Calculated properties

[DFT (PBEsol)] wurtzite BP, biaxial ε∥ = -3%, (0001) plane: cell volume per atom = 10.9 Å³ per atom [measured: unstrained BP (F-43m): volume 11.68 Å³/atom (diffraction)]
[DFT (PBEsol)] CsKAg2O4 (space group C2): cell volume per atom = 22.4 Å³ per atom
[SOGGA] rhombohedral HfZnN₂ (space group R-3m): cell volume per atom = 13.5 Å³ per atom
[MEAM (force field)] monoclinic Cu₂Pd (space group C2/m), +2.4% uniaxial strain parallel to [100]: cell volume per atom = 12.3 Å³ per atom
[OFR2] BaNi3 (space group R-3m), +2% uniaxial strain along [0001]: cell volume per atom = 19.1 Å³ per atom
[PET-OMAD-S (machine-learned potential)] tetragonal HgPd₃ (space group I4/mmm): cell volume per atom = 15.7 Å³ per atom
[DFT (PBEsol)] orthorhombic AuAgY₂Ca₂Te₆ (space group Amm2), biaxial ε∥ = -1%, (001) plane: cell volume per atom = 27.8 Å³ per atom
[DFT (PBEsol)] tetragonal Cu₂MgCa₃ (space group P4/mmm), biaxial ε∥ = -1%, (100) plane: cell volume per atom = 23.9 Å³ per atom
[vdW-DF3-opt2] Ta2Te (space group P4/nmm): cell volume per atom = 21.6 Å³ per atom
[vdW-DF3-opt2] rhombohedral Zn₃Mg₂S₃Se₂ (space group R3m): cell volume per atom = 22.1 Å³ per atom
[DFT (PBEsol)] rhombohedral Al₂SrB₂O₇ (space group R32): cell volume per atom = 14.0 Å³ per atom [measured: volume 13.84 Å³/atom (diffraction)]
[AM05] orthorhombic Pt₂Hf₂Mg (space group Immm): cell volume per atom = 18.2 Å³ per atom
[DFT (PBEsol)] monoclinic Ir₆TiHfSc₄ (space group C2/m), biaxial ε∥ = +1%, (100) plane: cell volume per atom = 16.3 Å³ per atom
[BEEF-vdW] orthorhombic PtTa (space group Cmcm): cell volume per atom = 17.0 Å³ per atom
[PET-OMat-S (machine-learned potential)] trigonal BiTl₄ (space group P-3m1): cell volume per atom = 31.8 Å³ per atom
[DFT (PBEsol)] monoclinic NbLaBa₂O₆ (space group C2/m), +1% uniaxial strain parallel to [010]: cell volume per atom = 15.9 Å³ per atom [measured: unstrained NbLaBa2O6 (C2/m): volume 16.10 Å³/atom (diffraction)]